Computed values

Task: estimate the r2SCAN+D4 result for rhombohedral Sb2Te3 in R-3m.
Answer: calculated band gap 0.35 eV
In the lab, it shows a band gap of 0.3 eV (tetradymite, 298 K).

Q: What does HSE06@PBE give for a sheet of BiSbSeTe2 in R3m (1 layer)?
A: The calculated band gap is 1.12 eV.

Task: estimate the LDA result for GeS in R3m.
Answer: calculated band gap 0.42 eV
In experiments on GeS (orthorhombic distorted rocksalt, Pnma), the band gap is 1.7 eV.

Q: What does HSE06 give for an isolated sheet of magnesium iodide (MgI2)?
A: The calculated band gap is 4.61 eV.

Task: estimate the PBEsol result for Ba3Pd6P3SbAs2 in Cm, monoclinic.
Answer: calculated band gap 0.00 eV

Q: What does r2SCAN give for CoTe2 in Pnnm?
A: The calculated band gap is 0.00 eV.
When it is measured, the band gap is 0 eV (a metal, no gap).

Task: estimate the r2SCAN result for Y2AlSnSi2 in P-1, triclinic.
Answer: calculated band gap 0.00 eV

Task: estimate the PBEsol result for lonsdaleite-type tin(0001) (3.8 Å film, hydrogen-capped).
Answer: calculated band gap 0.68 eV
Experimentally, bulk Sn (α (gray tin), Fd-3m) has a band gap of 0.0 eV (zero-gap).

Q: What does PBE+D3(BJ) give for α-cristobalite germanium dioxide(001) (5.5 Å film)?
A: The calculated band gap is 1.95 eV.
Experiment gives bulk GeO2 (rutile, P42/mnm) a band gap of 4.68 eV.

Q: What does HSE06@PBE give for α-cesium chloride in Pm-3m, cubic?
A: The calculated band gap is 6.65 eV.
As measured, it has a band gap of 8.2 eV.

Q: What does HSE06@PBE give for an isolated sheet of SnGeSeTe in Pm, monoclinic (2 layers)?
A: The calculated band gap is 0.50 eV.

Task: estimate the PBEsol result for Ti2CoPtSi2(010) in P2_1/m, monoclinic (7.4 Å film).
Answer: calculated band gap 0.00 eV

Task: estimate the r2SCAN+rVV10 result for an isolated sheet of HfZrSe3Te in Pm, monoclinic (1 layer) (remark: doubtful: the gap is so narrow that the bands may be crossed or inverted).
Answer: calculated band gap 0.10 eV

Q: What does PBEsol give for Ti9Se2(010) in Pbam, orthorhombic (7.7 Å film)?
A: The calculated band gap is 0.00 eV.

Q: What does PBE give for CdGa4As4Se in R3m, rhombohedral?
A: The calculated band gap is 0.00 eV.

Task: estimate the LDA result for an isolated sheet of GeSb2Se2Te2 in R3m, rhombohedral (1 layer) (remark: doubtful: the gap is so narrow that the bands may be crossed or inverted).
Answer: calculated band gap 0.05 eV